DFT results

Crystal & Symmetry & Method & Result & experiment \\
\hline
orthorhombic LiGe2 & Cmcm & r²SCAN & heat of formation 0.00 eV/atom & - \\
monoclinic ordered AgGaSe1.5S0.5 & C2 & r²SCAN & conduction-band effective mass 0.13 m_0 & - \\
tetragonal Mg2TiRu2 & I4/mmm & PBEsol & calculated density 6.27 g/cm³; electronic DOS g(E_F) 1.05 per eV per atom & - \\
monoclinic KAg3Se2 & C2/m & HSE06 & theoretical energy gap 0.74 eV & optical gap = 1.0 eV (roughly, an indirect gap, at an unstated temperature, by UV–vis spectroscopy) \\